Simulation summary

PtPdNi2Si4 in Pm was studied in r2SCAN, where its calculated bandgap equals 0.00 eV.

Within AM05, nitrogen at the oxygen position (N_O) in NaCl-type LaO (1 out of 16) (remark: doubtful: it includes the strain energy of another functional's geometry) is found to have a ΔE_sub of 2.46 eV.

A (111) film of Cd3Pd (~7 Å thick, outermost Cd replaced by Al) was studied in WC, where its vacuum work function equals 4.53 eV.

Within LDA, the Al4GeO8 (001) surface in C2/m (22.8 Å thin film) (remark: doubtful: it includes the strain energy of another functional's geometry) is found to have a surface energy σ of 1.89 J m⁻².

Pb substituting for In in InLiO in Cmmm (under -0.8% of biaxial strain in the (110) plane (on the ordered crystal's own axes), 1 in 8) was studied in LDA, where its ΔE_sub equals 0.39 eV.

Within PET-MAD-S 1.6 (machine-learned potential), VNbN2 in P-6m2 is found to have a volume per atom of 9.7 Å3/atom.

Within SevenNet-l3i5 (machine-learned potential), Mg3Al2Si3N8 in Pm is found to have a volume per atom of 10.8 Å3/atom.

ordered In0.5Ga0.5Sb0.5P0.5 in I212121 was studied in PBEsol, where its mass density equals 5.256 g/cm³, its average nearest-neighbor distance equals 2.498 angstrom, its unit-cell edge length a equals 5.964 angstrom, its lattice parameter b equals 5.987 angstrom, its c-axis lattice parameter equals 11.94 angstrom and its mean bond length at the Sb site for 4-fold coordination equals 2.719 angstrom.

Titanium at the lutetium position (Ti_Lu) in fluorite-type LuH2 in Fm-3m (1 out of 8) was studied in PET-OMAD-S (machine-learned potential), where its ΔE_sub equals 0.66 eV.

Within PBEsol, the NiAgCaP2 (100) surface in I-4m2 (4.0 Å thin film) is found to have an average nearest-neighbor distance of 2.409 angstrom, a vertical distance between the film's topmost and bottommost nuclei of 3.517 angstrom and a closest atom–atom distance of 2.237 angstrom.

Within PBE+D3(BJ), the wurtzite GaP (11-20) surface in P63mc (7.7 Å thin film) (remark: doubtful: it includes the strain energy of another functional's geometry) is found to have a surface energy σ of 0.92 J m⁻². When GaP (F-43m) is measured, the surface energy is 2.6 J/m² (single crystal, (100) face, indentation bend fracture).

Within r2SCAN, hafnium at the zirconium position (Hf_Zr) in MgZn2-type Os2Zr (1 out of 12) is found to have a unit-cell edge length a of 5.197 angstrom, a c-axis lattice parameter of 8.577 angstrom, a doped-site bond distance d_avg, averaged over the 16 nearest neighbours of 3.083 angstrom and a change in average atomic volume of -0.107 %.

Within optB86b-vdW, the (100) surface of SiC in Ama2 (5.7 Å film) is found to have a vacuum work function of 4.73 eV. Experiment gives SiC (alpha, P63mc) a work function of 4.6 eV (300 K).

Within PBE, the cubic ZnSe (110) surface (12.0 Å thin film) is found to have an E_vac − E_CBM of 3.90 eV. Measurements on the (110) surface of ZnSe (F-43m) find an electron affinity of 4.12 eV ((110) face, photoemission ionisation energy minus band gap).

Within r2SCAN, the TiWC2 (10-10) surface in R-3m (5.3 Å thin film) is found to have an electronic density of states near the Fermi level (within about 0.2 eV) of 0.415 states/eV per atom.

The (110) surface of α-WB in I41/amd (6.6 Å film) was studied in rev-vdW-DF2, where its electronic density of states near the Fermi level (within about 0.4 eV) equals 0.440 states/eV per atom.

Pb substituting for Y in MgY2S4 in I41/amd (1 in 8) was studied in PBE, where its calculated largest eigenvalue gap in the neighborhood of the Fermi level equals 0.791 eV and its calculated energy gap between occupied and unoccupied states equals 0.000 eV. As measured, undoped MgY2S4 (phase not stated) has a band gap of 2.38 eV (monoclinic).

3R-WS2 in R3m was studied in HSE03, where its calculated minimum direct band gap equals 2.272 eV. When it is measured, the smallest direct gap is 2.06 eV (3R, 77 K, A exciton transition energy, exciton binding not added).

the InSc5N6 (100) surface in C2/m (6.8 Å thin film) was studied in PBE, where its surface energy σ equals 1.18 J m⁻².

A sheet of LaYTe6 in Amm2 (2 layers) was studied in PBE+D3(BJ), where its vacuum work function equals 4.86 eV.

Arsenic at the selenium position (As_Se) in rock salt CaSe in Fm-3m (1 out of 16) was studied in WC (remark: doubtful: the moment doesn't fit the electron count, so bands are partly filled on this k-mesh), where its net spin magnetization integrated over the cell equals 0.779 μ_B and its max. atomic spin moment m_s equals 0.291 μ_B.

the Si2CGe (100) surface in Pmn21 (10.2 Å thin film) was studied in LDA (remark: doubtful: it includes the strain energy of another functional's geometry), where its surface energy σ equals 1.25 J m⁻².

Within PBEsol, Hg7K2 in P-3m1 is found to have a mass density of 9.934 g/cm³, an average nearest-neighbor distance of 3.105 angstrom and a mean bond length at the K site for 18-fold coordination of 3.784 angstrom.

Within PBE, a neutral interstitial oxygen atom (O_i) in bcc Au (supercell of 32 atoms) is found to have a max. displacement of host atoms of 0.359 angstrom.